B₄W [Immm, #71], under +3.38% shear between [100] and [010] / HISS+SOC / calculated energy band gap: 0.00 eV
Al₂CaS₄ [I422, #97], uniaxial strain ε = +1.6% along [100] / HSEsol / calculated energy band gap: 4.49 eV; vs lab value: unstrained Al2CaS4 (Fddd): band gap = 4.63 eV (single crystal, 300 K, optical energy gap)
NiTi2Ge2 [C2/m] / r2SCAN meta-GGA / calculated energy band gap: 0.00 eV
Mg₂NY₆ [Fm3̄m, #225], -1.6% (001) biaxial strain / r2SCAN meta-GGA / calculated energy band gap: 0.00 eV
AgAlSeSO8 [C2/m], C2/m order with 100% unlike pairs / M06-SX / calculated energy band gap: 4.97 eV
Mo₃S₇TeZr [Pm, #6], at the lattice parameters of Mo₃VS₇Te / r2SCAN+D3(BJ) / calculated energy band gap: 0.00 eV
CsLaSeTe [R3m] / WC / calculated energy band gap: 1.70 eV
SeSn [Pm3̄m, #221] / r2SCAN meta-GGA / calculated energy band gap: 0.00 eV; vs lab value: SeSn (Pnma): band gap = 0.86 eV (300 K, indirect)
Pt2Ni [P-3m1] / PBEsol+DMFT / calculated energy band gap: 0.00 eV
hexagonal Gd₂O₃ / r2SCAN meta-GGA / calculated energy band gap: 4.15 eV; vs lab value: Gd2O3 (Ia-3): band gap = 5.3 eV (approximate)
La3Ru2Pb3 [C2/m] / r2SCAN meta-GGA / calculated energy band gap: 0.00 eV
Ir₃Ru₃W₂ [P3̄m1, #164] / MS1 / calculated energy band gap: 0.00 eV